Simulation summary

Formula & Space group & Functional & Remark & Calculated band gap [eV] & observed \\
\hline
3R-In₂S₄Zn & - & HSE & - & 1.1 & band gap = 2.86 eV (single crystal, optical absorption at room temperature) \\
C₈HN₄O₂Rb & P2₁/c & HSE & - & 2.2 & - \\
Cs₂F₅OV & I4mm & r²SCAN & - & 3.3 & - \\
Nb₆S₈Sn & P3̄ & HSE & - & 0.0 & - \\
Cl₂Hf & P2₁/m & r2SCAN+rVV10 & - & 0.9 & - \\
Ba3Ga2Sb4 & C2/c & HSE & - & 0.8 & - \\
PuRb₂Se₄Zr & P2/m & r2SCAN+rVV10 & - & 0.0 & - \\
BrHSeU & R3m & HSE & - & 2.0 & - \\
BiO₆SmSr₂ & P2₁/c & HSE & 4f levels left out & 3.7 & - \\
N₂Ti₃Zn & P6₃/mmc & HSE & - & 0.0 & - \\
At₂Br & C2 & HSE & - & 1.5 & - \\
CsZnBr3 & C2/m & HSE & - & 5.0 & - \\
K4NaCd3F12 & Im-3m & HSE & - & 0.0 & - \\
TlMn2In2Cl7 & C2/m & HSE & - & 4.0 & - \\
Co2FeV3(PO4)6 & P1 & HSE & - & 1.6 & - \\
As₂CdGeK & P1̄ & HSE & - & 1.3 & - \\
ZrSeS2 & P21/m & GW (G₀W₀@r2SCAN) & - & 1.6 & - \\
Br₈Cs₆Ra & R3̄ & HSE & - & 5.3 & - \\
C₃₂H₃₆FeN₄ & P1̄ & HSE & - & 1.4 & - \\
CsCeTe2 & P63/mmc & HSE & - & 2.3 & - \\
Ca₃La₂O₁₂Sb₂Sr & P1 & HSE & - & 5.7 & - \\
GaMoO₄ & I4₁md & HSE & - & 2.3 & - \\
CoCuO₆Te & Pc & HSE & - & 2.0 & - \\
C16H40As2N2Se6 & P-1 & HSE & - & 3.0 & - \\